First-principles data

V6CrGe [Pm-3], +2.4% uniaxial strain along [001]; SCAN; theoretical E_gap: 0.00 eV
orthorhombic SrRuO3 [Imma], biaxial ε_∥ = +2%, (010) plane; DFT (r2SCAN); volume per atom: 12.5 Å^3/atom [lab value: unstrained SrRuO3 (Pnma): volume = 12.08 Å³/atom (diffraction)]
orthorhombic Co3Al5 [Cmmm]; DFT (r2SCAN); theoretical E_gap: 0.00 eV
Ba4AgGaO6 [Cmcm], at 20 GPa; DFT-PBEsol; volume per atom: 14.6 Å^3/atom
tetragonal TaNbPd [P4/nmm], biaxial ε_∥ = -1.5%, (001) plane; PBEsol+DMFT; largest long-lived d-shell local moment in the paramagnetic state: 0.052 Bohr magnetons; largest unscreened (instantaneous) d-shell local moment: 1.725 Bohr magnetons; QP mass enhancement: 1.050
C13H10N4Te5 [C2], -0.75% biaxial strain in the (010) plane; rVV10; volume per atom: 14.7 Å^3/atom
trigonal InAl2 [P-3m1], biaxial ε_∥ = -2%, (0001) plane; DFT (r2SCAN); volume per atom: 19.0 Å^3/atom
cubic Lu2Zr2S7 [Fd-3m]; DFT (r2SCAN); enthalpy of formation: -1.81 eV atom⁻¹
RbK2Tl3I6 [C2/m]; DD-r2SCANH; theoretical direct band gap: 4.803 eV
trigonal In6P4AsSb [P3m1]; mBEEF; enthalpy of formation: -0.25 eV atom⁻¹
SrSnSe2 [Cm]; WC; volume per atom: 28.4 Å^3/atom
trigonal Ca3Sc3Si2TaO14 [P321]; hybrid DFT (HSE06); theoretical E_gap: 6.18 eV
monoclinic Ag4Cd2SiGeS8 [Pm], biaxial ε_∥ = +1%, (001) plane; DFT (r2SCAN); volume per atom: 22.8 Å^3/atom
monoclinic MgCu2SiS2Se2 [C2]; DFT-PBEsol; volume per atom: 19.9 Å^3/atom
Ca2MgPt4Ge3 [P-4m2]; DFT-PBEsol (remark: without LO-TO splitting); highest optical phonon frequency at Γ: 295 cm⁻¹
monoclinic ZnN6 [P21/c]; rev-vdW-DF2; enthalpy of formation: 0.33 eV atom⁻¹ [lab value: ZnN6 (phase not stated): formation enthalpy = 50.8 kcal/mol]